W by DFT (PBEsol) => volume 15.7 Å³/atom [measured: volume 15.85 Å³/atom (298 K, diffraction)]
body-centered cubic Rb, ε_biax = -1.6% in the (001) plane by DFT (PBEsol) (remark: doubtful: the k-mesh, or the interpolation on it, may be too coarse) => volume 87.3 Å³/atom [measured: unstrained Rb (Im-3m): volume 88.23 Å³/atom (77 K, diffraction)]
Pt (space group Fm-3m), -2.4% uniaxial strain along [110] by DFT (PBEsol) => volume 14.9 Å³/atom [measured: unstrained Pt (Fm-3m): volume 15.09 Å³/atom (diffraction)]
GeC (space group No. 166), ε_biax = +2.4% in the (0001) plane by DFT (PBEsol) => volume 12.8 Å³/atom
Ti2CSn MAX phase (space group No. 194), +1% uniaxial strain parallel to [0001] by r2SCAN meta-GGA => volume 15.0 Å³/atom
GeSi3 (space group No. 156), ε_biax = -1% in the (0001) plane by GFN1-xTB (tight binding) => volume 22.2 Å³/atom
B3 AlP, +2% uniaxial strain parallel to [111] by r2SCAN meta-GGA => volume 20.7 Å³/atom
AgAuInSb (space group No. 156) by DFT (PBEsol) => volume 22.5 Å³/atom
3R-RhCuO2, ε_biax = +0.8% in the (0001) plane by r2SCAN meta-GGA => volume 11.9 Å³/atom [measured: unstrained RhCuO2 (R-3m): volume 11.71 Å³/atom (diffraction)]
A15 RhNb3 by DFT (PBEsol) => volume 16.7 Å³/atom [measured: volume 16.73 Å³/atom (diffraction)]
Al2PSb (space group No. 115), -1.2% uniaxial strain parallel to [110] by PET-OMat-S+D3(BJ) (machine-learned potential) => volume 24.3 Å³/atom
InN by r2SCAN meta-GGA => volume 15.6 Å³/atom [measured: volume 15.39 Å³/atom (diffraction)]
MgIn2S4 (space group Fd-3m) by DFT (PBEsol) => volume 22.2 Å³/atom [measured: volume 21.80 Å³/atom (diffraction)]
InP, ε_biax = -0.75% in the (111) plane by Vashishta (force field) => volume 25.0 Å³/atom [measured: unstrained InP (F-43m): volume 25.27 Å³/atom (diffraction)]
CdCl2-type CdBr2 (space group No. 166), +1.5% uniaxial strain parallel to [11-20] by r2SCAN+D3(BJ) => volume 29.1 Å³/atom
Zn2STe (space group No. 156), ε_biax = +1% in the (0001) plane by DFT (PBEsol) => volume 23.8 Å³/atom